According to r2SCAN+SOC, HfTi<sub>4</sub>SiN<sub>2</sub> [P-6m2, No. 187] has a density of states within about 0.2 eV of the Fermi level of 0.610 states/eV per atom.
At the DFT (PBEsol) level, GaRuMn<sub>2</sub>N [P4/mmm, No. 123] shows a reflectance at 589 nm of 63.91 %, a refractive index at 589 nm of 3.378, an extinction coefficient at 589 nm of 4.275, a refractive index at 193 nm of 1.466 and an extinction coefficient at 193 nm of 2.819.
At the MACE-MPA-0 (machine-learned potential) level, Al<sub>6</sub>CuAgIr<sub>2</sub> [P3m1, No. 156] shows an elastic constant C44 of 56.40 GPa, a Poisson's ratio (Hill average) of 0.293, a longitudinal speed of sound in a polycrystal of 5.250 km/s, a transverse speed of sound in a polycrystal of 2.841 km/s and an elastic Debye temperature of 374.3 K.
According to r2SCAN+SOC, Ni<sub>2</sub>ZrSi<sub>2</sub> [I4/mmm, No. 139] ((100) biaxial strain, ε = -2%) has a density of states within about 0.2 eV of the Fermi level of 0.509 states/eV per atom.
At the AM05 level, NiGe<sub>2</sub>P<sub>3</sub> [Cm, No. 8] shows a density of states within about 0.4 eV of the Fermi level of 0.274 states/eV per atom.
According to GW (G0W0@PBEsol), Ge2SnSiO8 [Pmmm] (+1% uniaxial strain along [001]) has a calculated band gap of 3.68 eV.
At the hybrid DFT (HSE06) level, MoV<sub>2</sub>TaO<sub>6</sub> [R3, No. 146] ((0001) biaxial strain, ε = +1.6%) (remark: doubtful: the cells may differ in a second way, such as a distortion that only some of them made, so their differences needn't come from the stated change) shows a net moment of 0.30 μB/atom.
According to hybrid DFT (HSE06), coesite (SiO<sub>2</sub>) ((010) biaxial strain, ε = -0.8%) has a volume of 11.4 Å³/atom. In the lab, unstrained SiO2 (C2/c) shows a volume of 11.38 Å³/atom (diffraction).
At the hybrid DFT (HSE06) level, Y<sub>2</sub>Ba<sub>2</sub>Si<sub>2</sub>O [I4/mmm, No. 139] (remark: doubtful: it includes the strain energy of another functional's geometry) shows an energy of formation of -1.37 eV/atom.
According to DFT-LDA, α-GaAgO<sub>2</sub> (uniaxial strain ∥ [0001]: -0.8%) has an energy relative to the unstrained cell of 1.245 meV/atom and a uniaxial stress, positive in tension of -3.586 GPa.
According to hybrid DFT (HSE06), WMnPbO<sub>6</sub> [P312, No. 149] has a largest spin moment on one atom of 2.959 μB.
At the DFT (PBEsol) level, IrNi6Au [P4/mmm] shows a density of 13.16 g/cm³, a mean distance to the nearest neighbour of 2.513 Å, a lattice constant a of 3.601 Å, a lattice constant c of 7.217 Å and a mean distance from the Ir site to its 12 nearest neighbours of 2.517 Å.
At the DFT (PBEsol) level, Mg5STe4 [Imm2] (remark: without LO-TO splitting) shows a top optical phonon of 329 cm-1.
At the HSE06+D3 level, C6H14Cl4CoAs2 [P21/c] shows a calculated band gap of 4.68 eV.
According to MACE-MPA-0 (machine-learned potential), BaCaTi2O6 [No. 25] (+1.2% biaxial strain in the (100) plane) has an energy relative to the unstrained cell of 1.753 meV/atom and a mean in-plane stress, positive in tension of 1.754 GPa.
According to DFT (r2SCAN), HfNi7 [P-6m2] has an energy of formation of -0.12 eV/atom.